Calculated properties

At the DFT (LDA) level, TiPt$_2$S$_3$Se$_3$ (P3m1, trigonal) (+1.6% biaxial strain parallel to (0001), zero out-of-plane strain) shows a theoretical energy gap of 0.2 eV.

According to LAK, Zn$_6$Si$_2$NF (Fm$\bar{3}$m, cubic) (remark: doubtful: it includes the strain energy of another functional's geometry) has an E$_{form}$ of 0.2 eV/atom.

At the r2SCAN+D3(BJ) level, β-acetonitrile (C2H3N) (Cmc21) (+4.5% uniaxial strain along [010]) shows a theoretical energy gap of 6.7 eV.

According to revPBE0, BaSrZr$_2$As$_4$O$_{16}$ (C2/m, monoclinic) (+1.2% [010]/[001] shear strain) has a theoretical energy gap of 6.3 eV.

When TiC (cubic, Fm-3m) is measured, the bulk modulus is 242 GPa (polycrystal, 293 K). At the DFT-PBEsol level, zinc-blende titanium monocarbide (F$\bar{4}$3m, cubic) shows a compression modulus of 173 GPa.

At the TPSSh level, NaSrHfNbO$_6$ (P4/nmm, tetragonal) (remark: doubtful: it includes the strain energy of another functional's geometry) shows a ΔE vs. F$\bar{4}$3m order of 21.82 meV/atom.

At the r2SCAN+D3(BJ) level, O (oxygen) (P4$_2$/mnm, tetragonal) (P = 4.5 GPa) shows a magnetic moment of 1.0 μ_B/atom.

According to rev-vdW-DF2, C$_5$N$_4$ (R3c, rhombohedral) (P = 1 GPa) has a m$_e$* of 1.95 m0.

According to DFT (LDA), Ti$_5$Cu$_3$Al$_2$ (P3m1, trigonal) has a density of states within about 0.2 eV of the Fermi energy of 0.827 states/eV per atom.

When C29H23OP (Cc) at ambient pressure is measured, the volume is 10.57 Å³/atom (273 K, diffraction). At the r2SCAN+D3(BJ) level, C29H23OP (Cc) (at 1 GPa) shows a volume of 9 Å³/atom.

According to DFT (r2SCAN), Zr$_3$NiO (Cmcm, orthorhombic) (-1% uniaxial deformation along [100]) has a longest Ni–X distance (X = first-shell neighbor) of 2.656 angstrom and a mean transverse normal strain of 0.292 %.

At the r2SCAN+rVV10 level, an ultrathin sheet of SnSeTe (under an in-plane biaxial strain of +2%) shows an ionization potential (IP) of 5.9 eV.

At the DFT (r2SCAN) level, Ba2TlNbO6 (I4/m) shows a m$_e$* of 0.33 m0.

Experiment gives MgB4 (Pnma) a volume of 9.04 Å³/atom (diffraction). According to DFT (r2SCAN), MgB$_4$ (magnesium tetraboride) (Pnma, orthorhombic) has a volume of 9 Å³/atom.

At the SevenNet-0 (machine-learned potential) level, AlB$_4$NP$_4$ (R3m, rhombohedral) (P = 5 GPa) (remark: doubtful: it relaxed to a cell whose proportions differ from the given one's by over 8%) shows a volume of 11 Å³/atom.

According to HSE06+D3, C$_9$H$_3$Cl$_2$NO$_2$S (C2/c, monoclinic) (P = 3 GPa) has a m$_e$* of 3.31 m0.

According to vdW-DF, LaZr2Pd2 (I4/mmm) has a density of states within about 0.2 eV of the Fermi energy of 0.837 states/eV per atom.

At the DFT (r2SCAN) level, BaLaFeSnO$_6$ (Pc, monoclinic) (in the SrLaFeSnO$_6$ lattice) shows a Debye temperature from elastic wave velocities of 480.1 K.

At the PET-OMAD-S (machine-learned potential) level, PbCd$_4$Se$_5$ (I$\bar{4}$, tetragonal) shows a compression modulus of 47 GPa.

According to SevenNet-l3i5 (machine-learned potential), CaZn$_2$O$_3$ (Immm, orthorhombic) has a volume of 12 Å³/atom.

According to r2SCAN+rVV10, MgVI$_4$ (P2/m, monoclinic) has a highest spin magnetic moment among all atomic sites of 2.652 μ_B.

According to DFT-PBEsol, FeIr$_6$Al (P4/mmm, tetragonal) (moments aligned in the same direction) has a unit-cell parameter a of 3.791 angstrom, a length of lattice vector c of 7.612 angstrom, a density of 18.76 g/cm3 and a mean nearest-neighbour (NN) spacing of 2.663 angstrom.

At the DFT-PBEsol level, FeCo$_4$In$_5$ (P4/mmm, tetragonal) shows a unit-cell parameter a of 3.057 angstrom, a length of lattice vector c of 15.79 angstrom, a density of 9.744 g/cm3 and a mean nearest-neighbour (NN) spacing of 2.668 angstrom.

At the DFT-PBEsol level, Hf$_6$MoCo$_5$ (Immm, orthorhombic) shows an E$_{form}$ of -0.4 eV/atom.

According to DFT (r2SCAN), Hg$_2$Be$_2$SeTe$_3$ (P3m1, trigonal) (remark: doubtful: the gap is so narrow that the bands may be crossed or inverted) has a theoretical lowest direct band-gap energy E$_{dir}$ of 0.055 eV.

At the DFT-PBEsol level, RuPtCoAl3 (P4mm) (+3% biaxial strain in the (001) plane) shows a unit-cell parameter a of 3.077 angstrom, a length of lattice vector c of 8.505 angstrom, a density of 8.992 g/cm3, a mean nearest-neighbour (NN) spacing of 2.565 angstrom, a shortest Co–neighbor distance in the first coordination shell of 2.521 angstrom and a longest Co–X distance (X = first-shell neighbor) of 3.077 angstrom.

According to MACE-MPA-0 (machine-learned potential), VWAl (P3m1) has a Hill shear modulus of 77.41 GPa, an aggregate Young's modulus Y (VRH) of 207.7 GPa, an elastic modulus C$_{11}$ of 347.5 GPa, an elastic modulus C$_{12}$ of 159.6 GPa, an elastic modulus C$_{13}$ of 141.9 GPa and an elastic modulus C$_{33}$ of 379.4 GPa.

According to DFT (r2SCAN), Sc4Mn4PbSi3 (I4mm) (no spin) (remark: doubtful: it includes the strain energy of another functional's geometry) has a total energy relative to the ferromagnetically initialized calculation of 574.9 meV per Mn atom.

At the WC level, KLiZnTe$_2$ (I$\bar{4}$m2, tetragonal) shows a compression modulus of 24 GPa.

According to MACE-MPA-0 (machine-learned potential), GaMnIr$_2$ (P4/mmm, tetragonal) has a compression modulus of 241 GPa.

At the PET-OMat-S (machine-learned potential) level, In$_2$B$_2$N$_3$As (P3m1, trigonal) (remark: doubtful: it includes the strain energy of another functional's geometry) shows an E$_{form}$ of 0.1 eV/atom.

At the GFN1-xTB (tight binding) level, Zr$_4$PSe$_5$ (C2/m, monoclinic) shows a density of states within about 0.2 eV of the Fermi energy of 3.619 states/eV per atom.